{"compound": "TiW", "space_group": "Cmmm", "system": "(010) surface, 9.1 Å film", "method": "PBE", "work function φ [eV]": 4.63}
{"compound": "2H delafossite CuGaO2", "system": "neutral vacant Ga site (Va_Ga), under -1% of biaxial strain in the (0001) plane, 32-atom cell, from the pure elements", "method": "WC", "formation energy E_f [eV]": 7.34}
{"compound": "Pb2CdS2Se", "space_group": "P-3m1", "system": "neutral vacant Se site (Va_Se), 24-atom cell, from the pure elements", "method": "AM05", "remark": "doubtful: it includes the strain energy of another functional's geometry", "formation energy E_f [eV]": 2.02}
{"compound": "rock-salt CdSe", "method": "PET-MAD-S 1.6 (machine-learned potential)", "average volume per atom [Å3/atom]": 22.9, "measured": "CdSe (P63mc): volume = 28.05 Å³/atom (diffraction)"}
{"compound": "beta-NiAs2", "system": "Pd replacing Ni (Pd_Ni), 1 in 8", "method": "rSCAN", "mean density of states in a window of roughly ±0.4 eV centred on EF [states/eV per atom]": 0.339}
{"compound": "Nb4SeSTe6", "system": "sheet", "method": "r2SCAN", "mean density of states in a window of roughly ±0.4 eV centred on EF [states/eV per atom]": 0.632}
{"compound": "W3MoSe7Te", "space_group": "P3m1", "system": "neutral interstitial Te (Te_i), 36-atom cell, from the pure elements", "method": "rev-vdW-DF2", "remark": "doubtful: the cells may differ in a second way, such as a distortion that only some of them made, so their differences needn't come from the stated change", "formation energy E_f [eV]": 2.46}
{"compound": "Ti5Sn3", "space_group": "P63/mcm", "system": "neutral Ti vacancy (15-fold site), 32-atom cell", "method": "PBEsol", "avg. 1NN radial relaxation around the defect (+ outward, − inward) [Å]": 0.004, "largest host-atom relaxation distance [Å]": 0.302}
{"compound": "In3PAsSb", "space_group": "Imm2", "method": "r2SCAN", "average volume per atom [Å3/atom]": 29.6}
{"compound": "Ga2TeSe", "space_group": "P3m1", "system": "sheet, 4 layers", "method": "r2SCAN+D3(BJ)", "remark": "doubtful", "electron affinity χ [eV]": 5.02}
{"compound": "ilmenite CdSnO3", "space_group": "R-3", "method": "PBE", "remark": "doubtful", "average electronic part of the relative permittivity": 5.110, "long-wavelength index of refraction (isotropic average)": 2.261}
{"compound": "Sn3C2Ge", "space_group": "P3m1", "method": "PBEsol", "formation enthalpy [eV per atom]": 0.73}
{"compound": "BaSnS2", "system": "(010) film, about 12 Å thick, with Pb for the outermost Ba", "method": "LDA", "electron affinity χ [eV]": 3.50}
{"compound": "Mg2Cd4Zn4TeS9", "space_group": "Cm", "system": "close pair", "method": "r2SCAN", "remark": "doubtful: the cells may differ in a second way, such as a distortion that only some of them made, so their differences needn't come from the stated change", "pair interaction energy E_int (negative values indicate attraction) [eV]": -1.001}
{"compound": "Pd2SiGe", "space_group": "P21", "system": "(001) surface, 21.4 Å film", "method": "r2SCAN", "work function φ [eV]": 4.61}
{"compound": "3R-MoSSe", "system": "sheet, 1 layer", "method": "optB86b-vdW", "remark": "doubtful", "electron affinity χ [eV]": 4.48}